Computed values

Calculations on chalcopyrite GaCuS$_2$ (I$\bar{4}$2d) with optB88-vdW (remark: without LO-TO splitting) yield a top zone-centre optical mode of 341 1/cm. In the lab, it shows a highest zone-centre phonon of 372 cm⁻¹ (chalcopyrite, Raman spectroscopy).

With PET-OMat (a learned potential that was trained on PBE), at its own relaxed structure and not DFT's, we obtain for alpha-SnO (P4/nmm) a V/N of 19 Å3/atom. Experiment gives SnO (P4/nmm) a volume of 17.46 Å³/atom (diffraction).

Calculations on 2MC-Sb$_5$O$_7$I with MS2 yield an a-axis lattice constant of 6.804 Å, a b-axis lattice constant of 12.842 Å, a cell length c of 13.497 Å and a ∠(a, c) of 121.32 degrees.

With PBEsol, we obtain for orthorhombic SnMgSrSe$_4$ (Fdd2) a heat of formation of -1.1 eV atom⁻¹.

Calculations on rock-salt NaBr (Fm-3m) with revPBE+D3 yield a longitudinal wave velocity v$_l$ of 3.53 km s⁻¹, a transverse acoustic velocity of 2.04 km s⁻¹ and a Θ$_D$ of 225 K. In experiments on it, the longitudinal speed of sound is 3.33 km/s (298 K), the transverse speed of sound is 1.885 km/s (298 K) and the Debye temperature is 224 K (calorimetric, from low-temperature T^3 dependence).

With LDA, we obtain for rhombohedral TiCoO$_3$ (R$\bar{3}$) a V/N of 9 Å3/atom. Measurements on it find a volume of 10.31 Å³/atom (diffraction).

Calculations on wurtzite-derived BeSiN$_2$ with RPBE yield an a-axis lattice constant of 5.030 Å, a b-axis lattice constant of 5.812 Å and a cell length c of 4.729 Å. Measurements on it find a = 4.977, b = 5.747, c = 4.674 Å (diffraction, on the paper's own axes).

With PBE, we obtain for orthorhombic Gd$_2$Ba$_3$P$_4$S$_{16}$ (Pbcn) a V/N of 26 Å3/atom. As measured, it has a volume of 24.87 Å³/atom (293 K, diffraction).

With r2SCANh, we obtain for L12 FeNi3 (Pm-3m) an elastic modulus C$_{33}$ of 280 GPa, an elastic modulus C$_{44}$ of 143 GPa and an elastic modulus C$_{66}$ of 143 GPa. Experimentally, it has a C44 of 124 GPa (298 K).

With LAK, we obtain for tetragonal AuI (P4$_2$/ncm) (remark: it relaxed far from the starting structure) an a-axis lattice constant of 5.103 Å and a cell length c of 11.842 Å. In experiments on it, a = 4.35, c = 13.73 Å (tetragonal, powder).

With MS2, we obtain for orthorhombic ZrCuRbSe$_3$ (Cmcm) a heat of formation of -1.2 eV atom⁻¹.

With PET-OMat (a learned potential that was trained on PBE), at its own relaxed structure and not DFT's, we obtain for tetragonal SrO$_2$ (I4/mmm) a V/N of 15 Å3/atom. Experimentally, SrO2 (I4/mmm) has a volume of 13.76 Å³/atom (diffraction).